First-principles data

With DFT (PBEsol), we obtain for O1-LiTiS₂ (+0.8% equibiaxial strain in (112̄0)) a calculated bandgap energy of 0.00 eV. Experimentally, unstrained Ag (Fm-3m) has a band gap of 0 eV (a metal, no gap). Calculations on fcc Ag (biaxially strained by +1.5% in the (001) plane, cell otherwise fixed) with revPBE yield a calculated bandgap energy of 0.00 eV. Calculations on Y4BiAs3 [Pm-3m] with DFT (PBEsol) yield an E_form of -1.36 eV atom⁻¹. With PBE+D3, we obtain for CdZnSe₂ [P4̄m2, no. 115] (ε_[001] = -2%, uniaxial) an E_strain of 1.013 meV atom⁻¹ and a uniaxial stress (tension positive) of -0.647 GPa. When unstrained BN (F-43m) is measured, the volume is 5.91 Å³/atom (diffraction). Calculations on BN [Fmm2, no. 42] (-0.5% equibiaxial strain in (010)) with DFT (LDA) yield an atomic volume of 8.7 A^3/atom. With PET-OMAD-S (machine-learned potential), we obtain for InGaP₂ [P3m1, no. 156] (ε_[0001] = +3.6%, uniaxial) an E_strain of 12.16 meV atom⁻¹ and a uniaxial stress (tension positive) of 4.702 GPa. With rev-vdW-DF2, we obtain for Ta₃InC [Pm3̄m, no. 221] an atomic volume of 16.2 A^3/atom. Calculations on BaMg2As2 [P-3m1] (on the lattice of BaMg2Sb2) with HSE06@PBE yield a calculated bandgap energy of 1.43 eV. In the lab, Ir (Fm-3m) shows a product of resistivity and mean free path of 3.8 10⁻¹⁶ Ω m² (film, 295 K, by Fuchs' model, Fuchs-Sondheimer fit of resistivity against thickness). With DFT (r2SCAN), we obtain for fcc Ir [Fm-3m] (+3% biaxial strain in the (001) plane) an electronic density of states near the Fermi level (within about 0.2 eV) of 0.940 states/eV per atom, a mean Fermi velocity ⟨vF⟩ of 7.735 10⁵ m/s, a ħω_p (directional average) of 10.41 eV, an in-plane Drude plasma frequency of 10.53 eV, a free-carrier plasma energy in the c direction of 10.16 eV and a ρ0λ averaged over transport directions of 3.809 10⁻¹⁶ Ω m². Experimentally, ScCuO2 (R-3m) has a volume of 12.75 Å³/atom (diffraction). With DFT (PBEsol), we obtain for rhombohedral ScCuO₂ an atomic volume of 12.5 A^3/atom. With PET-OMAD-S (machine-learned potential), we obtain for half-Heusler YNiBi [F4̄3m, no. 216] an atomic volume of 21.8 A^3/atom. With DFT (PBEsol), we obtain for KICl₂ [R3̄m, no. 166] a lowest q = 0 optical phonon frequency ν_opt (minus sign if imaginary) of 18.72 cm-1, a mean high-frequency relative permittivity of 3.507, a long-wavelength index of refraction (isotropic average) of 1.873 and a birefringence n∥ − n⊥ relative to the optic axis of 0.526. Calculations on LiPbF₃ [Pm3̄m, no. 221] (lattice parameters set to LiBaF₃ values) with PET-MAD-S 1.6 (machine-learned potential) yield a lowest q = 0 optical phonon frequency ν_opt (minus sign if imaginary) of -113.3 cm-1. Calculations on YScAlN₃ [P3m1, no. 156] (-1% equibiaxial strain in (0001)) with DFT (PBEsol) yield an elastic constant C33 of 453.7 GPa, an elastic constant C44 of 128.9 GPa, an E_strain of 3.442 meV atom⁻¹, an average in-plane normal stress (+ tensile, − compressive) of -4.743 GPa, a Hill-averaged Poisson ratio of 0.248 and an isotropic aggregate VP of 8.773 km/s. With PET-OMAD-S (machine-learned potential), we obtain for CdZrO3 [R-3] (remark: without LO-TO splitting) a maximum zone-center phonon frequency (no LO-TO splitting) of 619 cm-1. Measurements on unstrained Y2C (R-3m) find a resistivity of 217 μΩ cm (polycrystal, 300 K). Calculations on Y₂C [R3̄m, no. 166] (biaxially strained by -3% in the (0001) plane, cell otherwise fixed) with DFT (PBEsol) yield an ab-plane electron-phonon resistivity at 300 K of 32.65 micro-ohm cm, a phonon resistivity ρph parallel to c at T = 300 K of 73.08 micro-ohm cm, a λep of 0.298 and an electron mean free path at 300 K of 4.795 nm. In experiments on unstrained Bi2O2Se (body-centred tetragonal layered, I4/mmm), a = 3.89 Å (X-ray diffraction). With DFT (PBEsol), we obtain for Bi2O2Se [I4/mmm] (+2.25% biaxial strain in the (001) plane) a lattice parameter a of 3.961 angstrom, a lattice parameter c of 11.94 angstrom, a ρ of 9.372 g/cm^3, a mean nearest-neighbor separation of 2.527 angstrom, a min. Bi–1NN distance of 2.332 angstrom and a longest center-to-vertex distance in the Bi coordination polyhedron of 2.332 angstrom. As measured, RhO2 (P42/mnm) has a density of 7.2 g/cm³ and a = 4.489, c = 3.09 Å (rutile). With DFT (PBEsol), we obtain for RhO2 [P42/mnm] a ρ of 7.298 g/cm^3, a mean nearest-neighbor separation of 1.939 angstrom, a lattice parameter a of 4.465 angstrom, a lattice parameter c of 3.079 angstrom and a mean Rh-site bond distance (CN = 6) of 1.955 angstrom. Calculations on Zr2CN [R3m] with PET-OMat-S (machine-learned potential) yield an atomic volume of 15.9 A^3/atom. Calculations on VCl₂ [Fm3̄m, no. 225] with DFT (r2SCAN) yield an electronic density of states near the Fermi level (within about 0.2 eV) of 0.858 states/eV per atom, a mean Fermi velocity ⟨vF⟩ of 1.731 10⁵ m/s, a spin polarisation in the vicinity of the Fermi level of 100 % and a highest spin moment of any atom of 2.755 μ_B. As measured, unstrained SrC2 (I4/mmm) has a volume of 19.09 Å³/atom (diffraction). Calculations on tetragonal SrC2 [I4/mmm] (+2% uniaxial strain along [110]) with DFT (PBE) yield an atomic volume of 19.6 A^3/atom. Calculations on cubic perovskite YRh₃B with DFT (LDA) yield an electronic density of states near the Fermi level (within about 0.2 eV) of 0.671 states/eV per atom. With PW91, we obtain for NbRh [P6₃/mmc, no. 194] an electronic density of states near the Fermi level (within about 0.2 eV) of 0.835 states/eV per atom and a mean Fermi velocity ⟨vF⟩ of 4.051 10⁵ m/s. When unstrained ZnTe (sphalerite, F-43m) is measured, the band gap is 2.25 eV (at Γ). Calculations on zinc-blende ZnTe (-1.5% equibiaxial strain in (001)) with DFT (PBEsol) yield a calculated bandgap energy of 1.28 eV. In the lab, TiAg (P4/nmm) shows a = 2.903 Å. Calculations on γ-CuTi-type TiAg with DFT (PBEsol) yield a lattice parameter a of 2.867 angstrom, a lattice parameter c of 8.078 angstrom, a ρ of 7.787 g/cm^3, a mean nearest-neighbor separation of 2.815 angstrom, a min. Ag–1NN distance of 2.867 angstrom and a longest center-to-vertex distance in the Ag coordination polyhedron of 2.899 angstrom. Calculations on CaPb₂P₂ [P3̄m1, no. 164] with DFT (PBEsol) (remark: without LO-TO splitting) yield a maximum zone-center phonon frequency (no LO-TO splitting) of 282 cm-1. In experiments on SiC (3C (zinc blende), F-43m) at ambient pressure, the highest zone-centre phonon is 797.5 cm⁻¹ (292 K, FTIR reflectance). Calculations on 3C-SiC (at 9 GPa) with DFT (PBEsol) (remark: without LO-TO splitting) yield a maximum zone-center phonon frequency (no LO-TO splitting) of 821 cm-1. In experiments on ScN (Fm-3m), the volume is 10.94 Å³/atom (diffraction). Calculations on rock-salt ScN with SCAN yield an atomic volume of 11.4 A^3/atom. Measurements on AgCl (Fm-3m) at ambient pressure find a shear modulus of 8.03 GPa (isotropic average of measured elastic constants) and a Young's modulus of 20 GPa. Measurements on AgCl (cubic, Fm-3m) at ambient pressure find a C11 of 59.6 GPa (single crystal, 298 K). Measurements on AgCl (rock-salt, Fm-3m) at ambient pressure find a C12 of 36.4 GPa (single crystal, 300 K). Calculations on rock-salt AgCl [Fm3̄m, no. 225] (at 2 GPa) with DFT (PBEsol) yield a hole effective mass (harmonic mean over directions) of 0.604 m₀, a Hill shear modulus of 7.87 GPa, an E_VRH of 22.74 GPa, an elastic constant C11 of 96.99 GPa and an elastic constant C12 of 52.38 GPa. Calculations on rock-salt HfC [Fm3̄m, no. 225] with DFT (r2SCAN) yield an electronic density of states near the Fermi level (within about 0.4 eV) of 0.128 states/eV per atom, a ħω_p (directional average) of 3.675 eV and a ρ0λ averaged over transport directions of 27.96 10⁻¹⁶ Ω m². Calculations on AlBP₂ [R3m, no. 160] (ε_[0001] = +1.6%, uniaxial) with HSE06@PBE yield a calculated bandgap energy of 1.06 eV. Calculations on In₂GaPAs₂ [I4̄m2, no. 119] with SevenNet-0 (machine-learned potential) yield an elastic constant C44 of 25.87 GPa, a Hill-averaged Poisson ratio of 0.306, a HV (empirical estimate) of 3.528 GPa, an isotropic aggregate VP of 4.077 km/s, an aggregate shear-wave velocity VS of 2.156 km/s and a Debye characteristic temperature from elastic data of 240.8 K.